With DFT-PBEsol, we obtain for the Pt_{Ru} defect in tetragonal ThRu2 (I41/amd, #141) (1-in-16 doping, with +1% equibiaxial strain parallel to (001)) a c of 7.458 angstrom, a mean dopant–neighbour distance over the 6 closest atoms of 2.717 angstrom and a relative change in volume per atom of 0.311 %.
Calculations on tetragonal CsK2Na (P4/mmm, #123) with DFT-PBEsol (remark: doubtful) yield a c of 10.93 angstrom.
With DFT-PBE, we obtain for the N_{O} defect (next to 1 Fe) in Ruddlesden–Popper Sr2FeO3F (16.7% N-doped) (remark: doubtful) a c of 13.29 angstrom.
With DFT-PBEsol, we obtain for tetragonal GaAs (I-4m2, #119) (-3% biaxial strain in the (001) plane) (remark: doubtful) a c of 5.873 angstrom.
With DFT-PBEsol, we obtain for the N_{O} defect (site 6 of 6) in orthorhombic HfWO5 (Pmm2, #25) (10% N-doped) (remark: doubtful) a c of 3.909 angstrom.
With DFT-PBE, we obtain for the Sb_{Se} defect in trigonal Se (substitution level 1/27) (remark: doubtful: the k-mesh, or the interpolation on it, may be too coarse) a c of 5.100 angstrom and a relative change in volume per atom of -3.001 %.
Calculations on vanadium at the Ti position in tetragonal BaSrTi2O6 (I4mm, #107) (substitution level 1/6) with DFT-PBEsol (remark: doubtful) yield a c of 7.846 angstrom.
When BPS4 (I222) is measured, a = 5.25, b = 5.6, c = 9.04 Å (diffraction, on the paper's own axes). Calculations on orthorhombic BPS4 (I222, #23) (+2.4% biaxial strain in the (001) plane) with rev-vdW-DF2 (remark: doubtful) yield a c of 8.466 angstrom.
With DFT-PBEsol, we obtain for the La_{Mg} defect in tetragonal MgZn2O3 (I-4m2, #119) (substitution level 1/5) (remark: doubtful) a c of 13.62 angstrom.
With DFT-PBE, we obtain for MgZnSi2O6 (R3) (remark: doubtful) a c of 13.87 angstrom.
Calculations on tetragonal CdCl2 (P-4m2, #115) with r2SCAN+D3(BJ) (remark: doubtful) yield a c of 5.062 angstrom and an average spacing between neighboring layers of 5.062 angstrom.
With DFT-PBEsol, we obtain for orthorhombic BeS2 (Cccm, #66) (+4.5% biaxial strain in the (001) plane) (remark: doubtful) a c of 5.926 angstrom.
With DFT-PBEsol, we obtain for the Ge_{Al} defect (next to 6 Al, 2 Cu, 2 Mo and 2 W) in tetragonal WMoCuAl5 (P4/mmm, #123) (20% Ge-doped) a c of 8.133 angstrom, a mean dopant–neighbour distance over the 12 closest atoms of 2.762 angstrom and a relative change in volume per atom of -0.012 %.
Calculations on the Cl_{Se} defect (next to 1 Cd and 3 Cu) in rhombohedral CdCuSe2 (R3m, #160) (25% Cl-doped) with DFT-PBEsol yield a c of 20.35 angstrom, a mean dopant–neighbour distance over the 4 closest atoms of 2.632 angstrom and a relative change in volume per atom of 3.873 %.
With DFT-PBEsol, we obtain for Ge substituting for Ga (3-fold site) in Ga2CS (R3m) (1 in 14) a c of 18.37 angstrom and a relative change in volume per atom of -0.472 %.
Calculations on the P_{Se} defect (site 3 of 5) in trigonal Pt3TeSe5 (P3m1, #156) (20% P-doped) with r2SCAN+D3(BJ) (remark: doubtful) yield a c of 15.36 angstrom.
With DFT-PBEsol, we obtain for the Sb_{Te} defect in trigonal Te (5.56% Sb-doped) (remark: doubtful) a c of 5.791 angstrom and a mean dopant–neighbour distance over the 2 closest atoms of 2.919 angstrom.
With DFT-PBEsol, we obtain for the Se_{S} defect in rhombohedral AsSbSTe2 (R3m, #160) (substitution level 1/7) (remark: doubtful) a c of 28.45 angstrom.
Calculations on the As_{Si} defect (site 2 of 3) in orthorhombic Ir4GeSi3 (Pmc21, #26) (16.7% As-doped) with DFT-PBEsol yield a c of 5.501 angstrom, a mean dopant–neighbour distance over the 8 closest atoms of 2.591 angstrom and a relative change in volume per atom of 1.999 %.
With DFT-PBEsol, we obtain for the Ga_{Co} defect in tetragonal RuCo2NiSi8 (P4/mmm, #123) (substitution level 1/4) a c of 5.483 angstrom, a mean dopant–neighbour distance over the 8 closest atoms of 2.521 angstrom and a relative change in volume per atom of 3.931 %.